First-principles data

Crystal	Symmetry	Case	Functional	Remark	Result	experimental value
MoRu4	P-6m2, #187	-1% biaxial strain parallel to (0001)	PET-OMat-S (machine-learned potential)	-	average volume per atom 14.0 A^3/atom	-
In2GaAlO6	P-6m2, #187	-	DFT (PBEsol)	-	ΔEf -2.09 eV atom⁻¹	-
GeS	-	nanosheet, strained -3% along both in-plane axes	DFT (PBE)	-	lowest zone-centre optic mode frequency (negative when imaginary) 79.47 1/cm	-
HfMoN2	P-6m2, #187	under +1.5% shear between [11-20] and [0001]	DFT (r2SCAN)	-	D(E) averaged from about 0.2 eV below to about 0.2 eV above EF 0.243 states/eV per atom; ⟨vF⟩ 2.390 10⁵ m/s	-
MgCdS2	P3m1, #156	-	DFT (r2SCAN)	-	average volume per atom 24.0 A^3/atom	-
PdCoOS	R3m, #160	-	DFT (PBE)	-	average volume per atom 13.3 A^3/atom	-
SnPbO2	Cmc21, #36	-	rev-vdW-DF2	-	average volume per atom 18.2 A^3/atom	-
VW2MoS8	P3m1, #156	-	PBE+D3(BJ)	-	net spin moment 0.07 Bohr magnetons per atom	-
Cd3ZnS2Se2	Pm, #6	+2.4% biaxial strain parallel to (001)	SevenNet-0 (machine-learned potential)	-	energy relative to the unstrained structure 7.444 meV atom⁻¹; half-trace of the in-plane stress tensor (compression negative) 1.871 GPa	-
CoRu	P4/mmm, #123	-	DFT (r2SCAN)	doubtful	net spin moment 0.86 Bohr magnetons per atom	-
RuCoNiAl6	P-3m1, #164	-1% biaxial strain parallel to (0001)	DFT (PBEsol)	-	cell parameter a 3.980 angstrom; unit-cell parameter c 19.94 angstrom; density ρ 4.620 g/cm^3; mean nearest-neighbour distance 2.440 angstrom; shortest bond length from Ru to its first coordination sphere 2.471 angstrom; longest Ru–neighbour distance in the first coordination sphere 2.561 angstrom	-
tetragonal PbTiO3	P4mm, #99	+2% biaxial strain in (110), no Poisson relaxation	mBJ	-	hole effective mass mh* harmonically averaged over directions 0.635 m_0	-
CaMgPBr	R3m, #160	-	PBE0@PBE	-	calculated direct gap Eg,dir 3.451 eV	-
TiMo2VTe8	Pm, #6	-2.4% biaxial strain parallel to (001)	vdW-DF-cx	-	D(E) averaged from about 0.4 eV below to about 0.4 eV above EF 0.517 states/eV per atom	-
HfZrSnS6	P3m1	-	PET-OMAD-S+D3(BJ) (machine-learned potential)	-	average volume per atom 20.6 A^3/atom	-
Ti3W4	Fmmm, #69	-0.8% strain applied along the [001] axis	DFT (PBE)	-	D(E) averaged from about 0.2 eV below to about 0.2 eV above EF 1.209 states/eV per atom; energy relative to the unstrained structure 0.666 meV atom⁻¹; axial stress under uniaxial loading (tensile positive) -1.489 GPa	-
Al7Ga2P3As6	Cm, #8	-1.5% strain applied along the [100] axis	GFN1-xTB (tight binding)	-	energy relative to the unstrained structure 1.323 meV atom⁻¹; axial stress under uniaxial loading (tensile positive) -1.296 GPa	-
BAlNP	P3m1	-	DFT (PBEsol)	-	ΔEf -0.30 eV atom⁻¹	-
BaCaTi2O6	P4/mmm	+1.5% uniaxial strain along [100]	DFT (PBEsol)	-	average volume per atom 12.1 A^3/atom	-
Nb2SC	Imm2, #44	-	DFT (PBEsol)	-	ΔEf -0.78 eV atom⁻¹	-
VWO5	I4mm, #107	-	DFT (r2SCAN)	-	average volume per atom 16.5 A^3/atom	-
Rb4ZnPAs	R3m, #160	-	MACE-MPA-0 (machine-learned potential)	-	G_Hill 5.41 GPa; Young's modulus (Voigt–Reuss–Hill average) 14.40 GPa; elastic stiffness c11 23.30 GPa; elastic stiffness c12 9.89 GPa; elastic stiffness c13 7.50 GPa; elastic stiffness c33 32.01 GPa	-
NaLiTi4O8	F-43m, #216	-	DFT (PBE)	-	average volume per atom 11.3 A^3/atom	-
Ta2NbC3	P-6m2, #187	keeping the Ta2NbN3 lattice	DFT (PBE)	-	mean nearest-neighbour distance 2.235 angstrom; mean bond length between the C site and its 6 nearest neighbours 2.235 angstrom	-
HfW2Mo3C6	P3m1	-	revTPSS	doubtful: it includes the strain energy of another functional's geometry	ΔEf -0.23 eV atom⁻¹	-
cubic TiC	-	-	GFN1-xTB (tight binding)	-	G_Hill 140.7 GPa; Young's modulus (Voigt–Reuss–Hill average) 360.1 GPa; elastic stiffness c11 463.7 GPa; elastic stiffness c12 177.5 GPa; elastic stiffness c44 139.1 GPa; Poisson's ratio (Voigt–Reuss–Hill average) 0.280	shear modulus = 186 GPa (single crystal, 298 K, carbon-deficient, C/Ti 0.91), Young's modulus = 450 GPa, C11 = 500 GPa (cubic, single crystal, 298 K), C12 = 113 GPa (cubic, single crystal, 298 K), C44 = 178.8 GPa, Poisson's ratio = 0.19 (face centered cubic)
CuPt-ordered InGaSb2	R3m	-	DFT (PBE)	-	average volume per atom 33.1 A^3/atom	-
InAlO3	R32, #155	-	DFT (PBEsol)	-	B0 201 GPa	-
Mg3Al2O6	R3m, #160	-1.6% biaxial strain parallel to (0001)	DFT (PBEsol)	-	out-of-plane strain ε⊥ for the (0001) orientation 1.065 %	-
InTe-II	-	uniaxial [001] strain of -3%, laterally clamped	DFT (PBE)	-	mean nearest-neighbour distance 3.049 angstrom; shortest bond length from In to its first coordination sphere 3.049 angstrom; longest In–neighbour distance in the first coordination sphere 3.143 angstrom	-
GeSi3O8	P2/m	-2.4% uniaxial strain along [100]	GW (G0W0 from PBE)	-	calculated direct gap Eg,dir 6.722 eV	-
Ag2ZnSnS4	I-4	-	r2SCAN+D3(BJ)-ATM	-	calculated direct gap Eg,dir 0.975 eV	-